PtSSi (Pmn2_1, #31) by HSE06 hybrid DFT -> computed smallest direct band-gap energy Eg,dir 2.32 eV
Br2FSnTl (Imm2, #44) by HSE06 hybrid DFT -> computed smallest direct band-gap energy Eg,dir 3.76 eV
half-Heusler LuPtSb (F-43m, #216) by r2SCAN+rVV10 -> computed smallest direct band-gap energy Eg,dir 0.23 eV
B3C4CaN (Pmm2, #25) by HSE06 hybrid DFT -> computed smallest direct band-gap energy Eg,dir 1.63 eV, calculated density 2.15 g/cm3
CdCuITe (P3m1, #156) by HSE06 hybrid DFT -> computed smallest direct band-gap energy Eg,dir 1.93 eV, calculated density 5.49 g/cm3, signed distance to the hull of all other phases (positive above) 35 meV/atom
potassium niobium nitride KNbN2 (P4_12_12, #92) by r2SCAN meta-GGA -> computed smallest direct band-gap energy Eg,dir 2.09 eV
InPS4 (I-4) by HSE06 hybrid DFT -> computed smallest direct band-gap energy Eg,dir 3.50 eV; vs measured: band gap 3.44 eV
B1 silver bromide by HSE06+D3 -> computed smallest direct band-gap energy Eg,dir 3.93 eV, calculated density 6.72 g/cm3; vs measured: density 6.3 g/cm³ (bromargyrite); AgBr (phase not stated): smallest direct gap 4.44 eV (4.2 K, exciton peak plus binding energy, optical absorption)
AsBaCdSb (Imm2, #44) by HSE06 hybrid DFT -> computed smallest direct band-gap energy Eg,dir 0.53 eV
F3GaH3N (Aem2, #39) by HSE06+D3 -> computed smallest direct band-gap energy Eg,dir 7.75 eV, calculated density 3.32 g/cm3, signed distance to the hull of all other phases (positive above) -16 meV/atom
lithium nickel iron oxide LiNi2FeO4 (Imma, #74) by r2SCAN+U -> computed smallest direct band-gap energy Eg,dir 1.84 eV
SrNdON (P4/mmm) by HSE06 hybrid DFT (remark: 4f levels left out) -> computed smallest direct band-gap energy Eg,dir 1.08 eV
ordered K0.5Li0.5Br (Fd-3m, #227) by HSE06 hybrid DFT -> computed smallest direct band-gap energy Eg,dir 5.66 eV
B1 barium telluride by HSE06 hybrid DFT -> computed smallest direct band-gap energy Eg,dir 2.74 eV, calculated density 5.03 g/cm3; vs measured: density 5.13 g/cm³ (298 K)
hexagonal perovskite Ba5Nb4O15 by HSE06 hybrid DFT -> computed smallest direct band-gap energy Eg,dir 4.18 eV; vs measured: smallest direct gap 3.9 eV (powder, diffuse reflectance)
As2AuI8Li (P2, #3) by HSE06 hybrid DFT -> computed smallest direct band-gap energy Eg,dir 2.59 eV